r²SCAN+D4 gives BaSrCu2S2F2 (space group P4mm) (+1.2% shear strain between [110] and [001]) (remark: without LO-TO splitting) a highest zone-center phonon of 314 cm-1. MACE-MPA-0 (machine-learned potential) gives Pb2CuAuO4 (space group P4/mmm) a volume of 16.0 Å³/atom. PET-OMAD-S (machine-learned potential) gives Mg2Hg4SeS5 (space group Cm) a bulk modulus of 56 GPa. PET-MAD-S 1.6 (machine-learned potential) predicts that Al4As3Sb (space group Amm2) has a formation energy of -0.49 eV/atom. HSE06 predicts that K2TlPO4 (space group I-42m) has a calculated band gap of 4.74 eV. PBEsol gives NiAs-type aluminum arsenide (-1% axial strain in the [0001] direction) (remark: without LO-TO splitting) a highest zone-center phonon of 402 cm-1. Experimentally, unstrained AlAs (zinc blende, F-43m) has a highest zone-centre phonon of 363 cm⁻¹ (Raman). SG4 predicts that Cs3RbNa2As2 (space group P3m1) has a bulk modulus of 11 GPa. r2SCAN predicts that O-form phosphorus pentoxide (remark: without LO-TO splitting) has a highest zone-center phonon of 1363 cm-1. PBEsol gives Cd3ZnSeTe3 (space group R3m) an electron effective mass of 0.05 m_e. GFN1-xTB (tight binding) predicts that c-boron arsenide (ε_biax = +2% in the (110) plane, all other strains zero) has a calculated band gap of 1.20 eV. Experimentally, unstrained BAs (zincblende, F-43m) has a band gap of 1.82 eV. PET-MAD-S 1.6 (machine-learned potential) predicts that In4Al3P6As (space group Cm) (remark: without LO-TO splitting) has a highest zone-center phonon of 434 cm-1. TM predicts that RhNi2Ag3 (space group P4/mmm) has a density of states within about 0.2 eV of the Fermi level of 1.182 states/eV per atom, a spin polarisation near the Fermi level of -60.30 % and a largest spin moment on one atom of 0.709 μB. r2SCAN gives KAgH2F4 (space group I422) (remark: without LO-TO splitting) a highest zone-center phonon of 1314 cm-1. rev-vdW-DF2 gives antimony oxychloride (space group P4/nmm) a calculated band gap of 1.81 eV. MS0 gives CaSrMgMoO6 (space group F-43m) a calculated smallest direct gap of 2.454 eV. PBEsol predicts that Ti2C (space group Fd-3m) has a density of states within about 0.4 eV of the Fermi level of 0.528 states/eV per atom, a shear modulus (Hill average) of 84.91 GPa, a Young's modulus (Hill average) of 214.1 GPa, an elastic constant C11 of 215.9 GPa, an elastic constant C12 of 115.6 GPa and an elastic constant C44 of 120.8 GPa.